HSE06@PBE run on HgSSeZn [R3m, #160], ε_biax = +3% in the (0001) plane, all other strains zero finished: calculated direct band gap = 1.038 eV
r²SCAN run on Mg5O6Zn [P2/m, #10], -1.2% [001] uniaxial strain finished: calculated Eg = 4.24 eV
r²SCAN run on EuMnO2 [R-3m, #166], +2% (0001) biaxial strain (remark: not the ground state) finished: magnetization M = 2.92 Bohr magnetons per atom
GGA-PBEsol run on rutile F2Mg finished: energy relative to the Pa-3 phase = -54.12 meV atom⁻¹
GGA-PBE run on BP [P-6m2, #187] (remark: doubtful: it includes the strain energy of another functional's geometry) finished: ΔEf = 0.88 eV atom⁻¹ [expt.: BP (F-43m): formation enthalpy = -115 kJ/mol (give or take 0.024, from β-rhombohedral boron and white phosphorus, at 298 K, by fluorine combustion calorimetry)]
PET-OMat-S (machine-learned potential) run on LaAl4 [I4/mmm], on the lattice of SrAl4 (remark: without LO-TO splitting) finished: highest optical phonon frequency at Γ = 339 1/cm
rev-vdW-DF2 run on ClIn2P [P-6m2, #187] finished: ΔEf = -0.26 eV atom⁻¹
GGA-PBEsol run on BaCaHf2O6 [I-42m, #121], pressure: 3 GPa finished: length of lattice vector a = 5.669 Å, unit-cell parameter c = 8.266 Å, theoretical density = 7.880 g/cc, mean distance to the closest neighbouring atom = 2.168 Å, minimum first-shell distance around Hf = 2.067 Å, longest Hf bond length in the first coordination shell = 2.069 Å
GGA-PBEsol run on CrN6Ta3Zr2 [P3m1, #156] finished: cell volume per atom = 10.8 Å³/atom
PET-MAD-S 1.6 (machine-learned potential) run on ordered Hf0.75Zr0.25N [Cmmm, #65], pressure: 3 GPa finished: cell volume per atom = 11.6 Å³/atom
GGA-PBE run on cubic perovskite MgO3Zr finished: cell volume per atom = 13.8 Å³/atom
WC run on antiperovskite Cr3GaN finished: ΔEf = -0.33 eV atom⁻¹